Simulation summary

| Crystal | Symmetry | System | measured | Functional | Volume [Å³ per atom] |
|---|---|---|---|---|---|
| 2H-barium manganite | No. 194 | NM calculation | BaMnO3 (P63/mmc): volume 13.54 Å³/atom (diffraction) | PBE | 13.6 |
| B2 CoAl | Pm-3m | -1% biaxial strain in the (001) plane | - | PBE | 11.5 |
| AlGaLi2O4 | No. 12 | biaxial ε_∥ = +1%, (001) plane | - | SevenNet-l3i5 (machine-learned potential) | 8.9 |
| β-silicon nitride | No. 176 | at 9 GPa | Si3N4 (P63/m) at ambient pressure: volume 10.39 Å³/atom (200 K, diffraction) | CHGNet 0.3.0 (machine-learned potential) | 10.2 |
| GeSc2Se2Te2 | No. 119 | - | - | LDA | 24.6 |
| C6GeSi6Sn | No. 160 | +2% axial strain in the [11-20] direction | - | MACE-MPA-0 (machine-learned potential) | 12.5 |
| GaMg6Sb | No. 25 | - | - | PET-OMAD-S (machine-learned potential) | 21.6 |
| FeO6RuSb2 | No. 146 | - | - | CHGNet 0.3.0 (machine-learned potential) | 13.7 |
| Al4S2SeTe | No. 156 | +1% axial strain in the [11-20] direction | - | MACE-MPA-0+D3(BJ) (machine-learned potential) | 25.0 |
| CdPbSe2 | No. 8 | - | - | PET-OMAD-S (machine-learned potential) | 25.2 |
| GeS4Sb2 | No. 166 | - | - | rev-vdW-DF2 | 22.3 |
| ordered Sn0.4Ge0.2Si0.4 | No. 44 | +1.2% axial strain in the [100] direction | - | PBEsol | 26.0 |